Computed values

CaMgFeH6 (F-43m), +1.5% biaxial strain in the (110) plane
functional: PBEsol
wavenumber of the lowest-lying optical phonon at the Brillouin zone centre (negative if imaginary): 165.1 cm⁻¹

PdNiSi2 (P4mm)
functional: PBE
near-Fermi-level density of states (DOS, window half-width ≈ 0.2 eV): 0.280 states/eV per atom
mean carrier speed at the Fermi energy: 6.402 10⁵ m/s

orthorhombic zirconium molybdenum silicide (ZrMoSi2) (Pmm2), using the TiMoSi2 cell parameters
functional: r2SCAN
mean nearest-neighbour distance: 2.572 Å
mean distance between the zirconium site and the 12 closest atoms: 2.792 Å

rhombohedral ordered CdS0.5Se0.5 (R-3m)
functional: rev-vdW-DF2
remark: doubtful
near-Fermi-level density of states (DOS, window half-width ≈ 0.2 eV): 0.121 states/eV per atom

MgSnO2 (Imma), -1.2% uniaxial strain along [010]
functional: r2SCAN+D3(BJ)
lattice parameter a: 5.455 Å
cell length b: 5.457 Å
lattice parameter c: 8.722 Å
ρ_calc: 4.477 g cm⁻³
mean nearest-neighbour distance: 2.033 Å
minimum first-shell distance around Mg: 1.981 Å

tetragonal mercury beryllium telluride (HgBe4Te5) (I-4m2)
functional: PBEsol
theoretical Eg (direct): 1.435 eV

hexagonal lanthanum aluminum carbide (LaAl2C) (P6222)
functional: PBE
ρ_calc: 4.813 g cm⁻³
mean nearest-neighbour distance: 2.368 Å
lattice parameter a: 5.437 Å
lattice parameter c: 8.283 Å
mean distance between the carbon site and the 4 closest atoms: 2.142 Å

PbGeO2 (P4/nmm)
functional: LDA
mean atomic volume: 17 Å^3/atom

hexagonal iron selenide (FeSe) (P63/mmc)
functional: r2SCAN+rVV10
net magnetization: 1.3 Bohr magnetons per atom

trigonal GdLaO2S (P3m1)
functional: PBE
lattice parameter a: 3.971 Å
lattice parameter c: 6.816 Å
ρ_calc: 6.425 g cm⁻³
mean nearest-neighbour distance: 2.466 Å
minimum first-shell distance around La: 2.390 Å
longest center-to-vertex distance in the La coordination polyhedron: 2.426 Å

NaLiTa2Se6 (R32)
functional: PBEsol
formation energy from the elements: -0.7 eV atom⁻¹

In3As2Sb (I-4m2)
functional: WC
formation energy from the elements: -0.1 eV atom⁻¹

half-Heusler BiNiY (F-43m), -3% (001) biaxial strain
functional: r2SCAN+rVV10
mean atomic volume: 21 Å^3/atom

B2 AlIr (Pm-3m)
functional: r2SCAN
remark: doubtful
near-Fermi-level density of states (DOS, window half-width ≈ 0.2 eV): 0.207 states/eV per atom

BaSrHfTiO6 (P4/nmm)
functional: LDA
remark: doubtful
CBM effective mass: 0.63 m_0

L12 InPt3 (Pm-3m)
functional: r2SCAN+rVV10
mean atomic volume: 16 Å^3/atom
measured: volume = 15.86 Å³/atom (diffraction)